First-principles data

PBEsol+DMFT at 600 K with a fixed double counting, paramagnetic run on Co18 Ni8 Sn1 in Im-3m, double counting: fixed, bands: pbesol, kelvin: 600 finished: paramagnet's gap by DMFT = 0.0 eV, mass enhancement by DMFT = 3.81, electronic heat capacity coefficient γ by DMFT, per formula unit = 1217.6 mJ/(mol K²), paramagnet's largest lasting local moment along one axis by DMFT = 1.30 μB, largest instantaneous local moment along one axis by DMFT = 1.76 μB
PBEsol+DMFT at 600 K with a fixed double counting, paramagnetic run on Co3Ni4 in I4/mmm, double counting: fixed, bands: pbesol, kelvin: 600 finished: paramagnet's gap by DMFT = 0.0 eV, mass enhancement by DMFT = 2.35, electronic heat capacity coefficient γ by DMFT, per formula unit = 145.1 mJ/(mol K²), paramagnet's largest lasting local moment along one axis by DMFT = 1.06 μB, largest instantaneous local moment along one axis by DMFT = 1.69 μB
PBEsol+DMFT at 600 K with a fixed double counting, paramagnetic run on Co3 Ni1 in Pm-3n, double counting: fixed, bands: pbesol, kelvin: 600 finished: paramagnet's gap by DMFT = 0.0 eV, mass enhancement by DMFT = 2.54, electronic heat capacity coefficient γ by DMFT, per formula unit = 98.3 mJ/(mol K²), paramagnet's largest lasting local moment along one axis by DMFT = 1.01 μB, largest instantaneous local moment along one axis by DMFT = 1.67 μB
r²SCAN+DMFT at 600 K with a fixed double counting, paramagnetic run on Ca6 Li1 N6 Ni5 in P2/m, double counting: fixed, bands: r2scan, kelvin: 600 finished: paramagnet's gap by DMFT = 0.0 eV, paramagnet's largest lasting local moment along one axis by DMFT = 0.61 μB, largest instantaneous local moment along one axis by DMFT = 1.08 μB
r²SCAN+DMFT at 600 K with a fixed double counting, paramagnetic run on C4 Mn1 Ti3 in Pm-3m, double counting: fixed, bands: r2scan, kelvin: 600 finished: paramagnet's gap by DMFT = 0.0 eV, paramagnet's largest lasting local moment along one axis by DMFT = 2.47 μB, largest instantaneous local moment along one axis by DMFT = 2.85 μB
PBEsol+DMFT at 600 K with a fixed double counting, paramagnetic run on As1 Co1 La2 N3 Ti1 in P4/nmm, double counting: fixed, bands: pbesol, kelvin: 600 finished: paramagnet's gap by DMFT = 0.0 eV, mass enhancement by DMFT = 1.56, electronic heat capacity coefficient γ by DMFT, per formula unit = 11.6 mJ/(mol K²), paramagnet's largest lasting local moment along one axis by DMFT = 0.33 μB, largest instantaneous local moment along one axis by DMFT = 1.45 μB
PBEsol+DMFT at 600 K with a fixed double counting, paramagnetic run on Fe1 Pd2 in Pnma, double counting: fixed, bands: pbesol, kelvin: 600 finished: paramagnet's gap by DMFT = 0.0 eV, paramagnet's largest lasting local moment along one axis by DMFT = 2.91 μB, largest instantaneous local moment along one axis by DMFT = 3.04 μB
PBEsol+DMFT at 600 K with a fixed double counting, paramagnetic run on Fe1 Mn3 Ta2 in Cmcm finished: paramagnet's gap by DMFT = 0.0 eV, mass enhancement by DMFT = 1.75, electronic heat capacity coefficient γ by DMFT, per formula unit = 49.2 mJ/(mol K²), largest instantaneous local moment along one axis by DMFT = 2.20 μB, paramagnet's largest lasting local moment along one axis by DMFT = 0.83 μB
PBEsol+DMFT at 600 K with a fixed double counting, paramagnetic run on 1T-chromium diselenide finished: paramagnet's gap by DMFT = 0.0 eV, largest instantaneous local moment along one axis by DMFT = 3.11 μB, paramagnet's largest lasting local moment along one axis by DMFT = 2.76 μB; vs lab value: CrSe2 (1H (trigonal prismatic) monolayer, P63/mmc): band gap 0.75 eV (monolayer, film, nanostructure, scanning tunneling spectroscopy)
r²SCAN+DMFT at 600 K with a fixed double counting, paramagnetic run on 1T-VS2 in P-3m1, double counting: fixed, bands: r2scan, kelvin: 600 finished: paramagnet's gap by DMFT = 0.0 eV, mass enhancement by DMFT = 1.42, lasting local moment by DMFT = 0.42 μB, instantaneous local moment by DMFT = 1.8 μB
PBEsol+DMFT at 600 K with a fixed double counting, paramagnetic run on Pd7 Rh1 Se8 in P-4, double counting: fixed, bands: pbesol, kelvin: 600 finished: paramagnet's gap by DMFT = 0.0 eV, paramagnet's largest lasting local moment along one axis by DMFT = 0.84 μB, largest instantaneous local moment along one axis by DMFT = 1.32 μB
r²SCAN+DMFT at 600 K with a fixed double counting, paramagnetic run on Ni2PdCu in P4/mmm, double counting: fixed, bands: r2scan, kelvin: 600 finished: paramagnet's gap by DMFT = 0.0 eV, paramagnet's largest lasting local moment along one axis by DMFT = 0.33 μB, largest instantaneous local moment along one axis by DMFT = 1.00 μB